Y2Re4SiGeC2 in Amm2 by rev-vdW-DF2 → calculated band gap 0.0 eV
intermetallic Fe2RuPb in Fm-3m, (110)-oriented surface, 8.7 Å film by DFT-PBE → magnetic moment 1.5 μB/atom
β-silicon nitride in P6_3/m by DFT-r2SCAN (remark: doubtful: it includes the strain energy of another functional's geometry) → formation energy -1.3 eV/atom [experiment: formation enthalpy = -828 kJ/mol (powder, 298.15 K, fluorine combustion calorimetry)]
Mo4Se5S3 in Cm, neutral selenium vacancy defect (site 2 of 5), 24-atom cell, from the pure elements by revPBE (remark: doubtful: it includes the strain energy of another functional's geometry) → formation energy 2.2 eV
hafnium silicate in P2_1 by PBE0 → calculated band gap 7.1 eV [experiment: HfSiO4 (amorphous): band gap = 6.0 eV]
Al4TeSeS2 in P3m1, chlorine replacing sulfur (site 1 of 2), 1 in 8 by PBE+D4 (remark: doubtful) → net spin moment of the cell 0.124 μB, largest spin moment on one atom 0.028 μB
Hg3SeTe2 in P3m1, arsenic replacing selenium, 1 in 4 by PET-OMat-S (machine-learned potential) → substitution energy 0.9 eV
L12 AgPt3 in Pm-3m, (111) surface, 6.8 Å film by WC → density of states within about 0.2 eV of the Fermi level 1.129 states/eV per atom
PbSiGe2 in R3m, (11-20)-oriented surface, 6.3 Å film by DFT-PBE → density of states within about 0.2 eV of the Fermi level 0.283 states/eV per atom
InGaNAs in R3m, (11-20) surface, 7.4 Å film by DFT (LDA) (remark: doubtful: it includes the strain energy of another functional's geometry) → surface energy 0.2 J/m2
intermetallic ZrGa2 in Cmmm, (010)-oriented surface, 13.0 Å film by DFT-PBE → mean distance to the nearest neighbour 2.806 Å, distance between the film's outermost nuclei 10.99 Å, shortest distance between two atoms 2.761 Å
Sn2GeSi in R3m, (11-20)-oriented surface, 6.4 Å film, hydrogen-capped by r²SCAN+D3(BJ) → calculated smallest direct gap 1.624 eV
yttrium scandium indium nitride (YScInN3) in I4mm, (110)-oriented surface, 9.4 Å film by DFT (LDA) → electron affinity 3.2 eV
intermetallic LuAu2In in Fm-3m, (110)-oriented surface, 7.4 Å film by DFT-PBEsol → density of states within about 0.2 eV of the Fermi level 0.537 states/eV per atom
wolframite-type scandium tantalate, (010)-oriented surface, 11.3 Å film by WC → electron affinity 2.8 eV
iridium nickel silicide (IrNiSi2) in Pmc2_1, (010)-oriented surface, 6.0 Å film by PET-OMat-S (machine-learned potential) → surface energy 2.6 J/m2
NaZnSb in P4/nmm, Ag substituting for Zn, 1 in 8 by DFT-r2SCAN → lattice constant a 4.401 Å, lattice constant c 7.490 Å, mean distance from the doped site to its 4 nearest neighbours 2.840 Å, change in volume per atom -0.051 %
indium copper oxide (InCu3O2) in P2, (100)-oriented surface, 9.1 Å film by DFT-PBE → mean distance to the nearest neighbour 1.929 Å, distance between the film's outermost nuclei 7.542 Å, shortest distance between two atoms 1.819 Å
scandium aluminum nitride (Sc2AlN3) in Cmc2_1, lead replacing aluminum, 1 in 6 by DFT-PBE (remark: doubtful: it includes the strain energy of another functional's geometry) → substitution energy 6.0 eV
Sn4SSe7 in Pm, neutral sulfur on the selenium site (site 2 of 7), 24-atom cell by HSE06@PBE → calculated widest gap near the Fermi level 1.318 eV, calculated gap between filled and empty levels 1.318 eV
Li2Sb2SeS3 in Pm by DFT-PBE (remark: doubtful: the cell and its end members may not have kept one structure) → energy of mixing from LiSbS2 and LiSbSe2 in the P21/m structure 7.191 meV/atom
Ga3Al3P2As4 in P3m1, silicon replacing gallium (site 1 of 3), 1 in 9 by MACE-MPA-0 (machine-learned potential) → substitution energy 0.5 eV
HfO2 in P42/nmc, neutral Hf interstitial, under -3% of biaxial strain in the (001) plane, 24-atom cell, O-rich by optB86b-vdW (remark: doubtful: it includes the strain energy of another functional's geometry) → formation energy 17.1 eV
Cs2SnPbCl3Br3 in Pm by DFT (LDA) (remark: doubtful: it includes the strain energy of another functional's geometry) → energy of mixing from Cs2Pb2Cl3Br3 and Cs2Sn2Cl3Br3 in the Amm2 structure -0.030 meV/atom
zirconium ruthenium nitride (ZrRuN2) in R-3m, (11-20)-oriented surface, 8.3 Å film by DFT-PBE → surface energy 2.8 J/m2
germanium diselenide in P-3m1, 2D slab, 1 layer by optB86b-vdW → work function 5.7 eV
silver indium telluride in R3m by DFT-PBEsol → density of states within about 0.2 eV of the Fermi level 0.198 states/eV per atom
HfSnS2Se2 in P2/m by PBE+D3(BJ) → formation energy -0.9 eV/atom
NbSTe in R3m by DFT-PBEsol → density of states within about 0.2 eV of the Fermi level 1.043 states/eV per atom, mean Fermi velocity 2.118 10⁵ m/s
calcium lanthanum aluminum oxide (CaLaAlO4) in I4mm, (100)-oriented surface, 7.4 Å film by vdW-DF-C09 → electron affinity 1.2 eV
indium gallium sulfide (InGa3S4) in P3m1, neutral sulfur vacancy defect (site 4 of 4), 32-atom cell by PBE+D3(BJ) → mean outward shift of the defect site's first shell of neighbours -0.231 Å, largest shift of a host atom 0.236 Å
ZrWN2O2 in Pc, (010) surface, 15.3 Å film by PET-MAD-S 1.6 (machine-learned potential) → surface energy 0.6 J/m2